Simulation summary

## corundum-type In2O3, -1% (0001) biaxial strain
PET-OMAD-S (machine-learned potential) results
volume per atom: 12.7 Å³ per atom
measured: unstrained In2O3 (R-3c): volume 12.61 Å³/atom (diffraction)

## InCuO (Pma2), at 6 GPa
GGA-PBE results
volume per atom: 15.4 Å³ per atom

## Al3PN2 (Cmc21, orthorhombic)
MACE-MPA-0 (machine-learned potential) results
bulk modulus K: 142 GPa

## AuGaSe2 (P-3m1, trigonal)
r2SCAN+SOC results
N(E) within ~0.2 eV of EF: 0.346 states/eV per atom
⟨vF⟩: 5.218 10⁵ m/s

## InGaAl2Sb4 (Cm, monoclinic)
TPSS results
calculated band gap: 0.58 eV

## TiTaNbC3 (Pm, monoclinic), +1.5% shear deformation between [001] and [100]
GGA-PBEsol results
N(E) within ~0.4 eV of EF: 0.320 states/eV per atom
strain energy: 1.896 meV atom⁻¹
σ_shear: 3.822 GPa

## α-Ge3N4
AM05 results
electron effective mass: 0.24 m0

## AlNbO4 (P-4m2, tetragonal)
GGA-PBE results
formation enthalpy: -2.65 eV/atom

## Co4HfZrSi4 (Cmmm), +1.8% shear strain between [010] and [100]
PET-OMat-S (machine-learned potential) results
strain energy: 1.440 meV atom⁻¹
σ_shear: 1.885 GPa

## CdZnGe2O6 (R3, rhombohedral)
SevenNet-l3i5 (machine-learned potential) results
second-order elastic constant C44: 19.63 GPa
Poisson's ratio (Hill): 0.333
polycrystalline longitudinal elastic wave velocity vl: 5.146 km/s
isotropic aggregate VS: 2.573 km/s
Debye characteristic temperature from elastic data: 384.7 K

## Sc3YIn2Ga3N9 (P31m, trigonal)
GGA-PBEsol results
unit-cell parameter a: 5.505 Å
unit-cell parameter c: 7.708 Å
density: 6.474 g cm⁻³
average nearest-neighbor distance: 2.177 Å

## CsAu3Se2 (P-3m1, trigonal), -2.25% (10-10) biaxial strain
GW (G0W0 from PBE) results
calculated min. direct gap: 2.055 eV

## Ba2ScNbO6 (Pmm2)
GGA-PBE results
volume per atom: 14.6 Å³ per atom

## TiNbSi4 (F222, orthorhombic)
r²SCAN results
remark: doubtful: it includes the strain energy of another functional's geometry
formation enthalpy: -0.52 eV/atom

## MgSiN2 (P3m1, trigonal)
B3LYP results
calculated min. direct gap: 3.278 eV
measured: MgSiN2 (Pna21): smallest direct gap 6.35 eV (film, optical transmittance)

## Fe2CoPtNi8 (Amm2, orthorhombic), uniaxial strain ε = -3.6% along [001]
EAM (force field) results
strain energy: 10.86 meV atom⁻¹
stress along the uniaxial loading direction (positive for tension): -9.252 GPa

## GaAl3B2As6 (Cm, monoclinic), -1% (001) biaxial strain
PET-OMat-S (machine-learned potential) results
volume per atom: 19.8 Å³ per atom

## rock-salt KCl
GGA-PBE results
one-third of the trace of the high-frequency dielectric tensor: 2.281
zero-frequency electronic refractive index (directional average): 1.510
birefringence n∥ − n⊥ relative to the optic axis: 0.000
measured: electronic permittivity 2.17 (rocksalt, long-wavelength electronic), refractive index 1.474 (at 2700 nm)

## SrPbZrTiO6 (F-43m), +2.4% biaxial strain in the (001) plane
GGA-PBE results
strain energy: 14.55 meV atom⁻¹
average in-plane stress (tensile positive): 6.977 GPa

## Co2Cu (P4/mmm, tetragonal), same cell size and shape as Ga2Cu
GGA-PBEsol results
N(E) within ~0.2 eV of EF: 2.070 states/eV per atom
⟨vF⟩: 1.728 10⁵ m/s
spin polarisation in the vicinity of the Fermi level: -83.20 %
maximum local spin moment: 1.935 Bohr magnetons

## WSiC2 (P3m1, trigonal), -3.6% (0001) biaxial strain
GGA-PBEsol results
electronic density of states at the Fermi level N(EF): 0.325 states/eV per atom
⟨vF⟩: 4.252 10⁵ m/s
strain energy: 48.05 meV atom⁻¹
average in-plane stress (tensile positive): -19.26 GPa

## PbGeSi2O8 (P3m1, trigonal)
PBEsol+U results
electron effective mass: 0.56 m0

## Mg3FeTe4 (P-4m2, tetragonal), +3.6% (110) biaxial strain
LDA results
unit-cell parameter a: 4.381 Å
unit-cell parameter c: 12.85 Å
density: 4.320 g cm⁻³
average nearest-neighbor distance: 2.688 Å
shortest Te–neighbor distance in the first coordination shell: 2.551 Å
d_max from Te to its first coordination shell: 2.790 Å

## SiCu3 (Pm-3m, cubic)
GGA-PBE results
formation enthalpy: -0.04 eV/atom
measured: SiCu3 (phase not stated): formation enthalpy -13.6 kJ/mol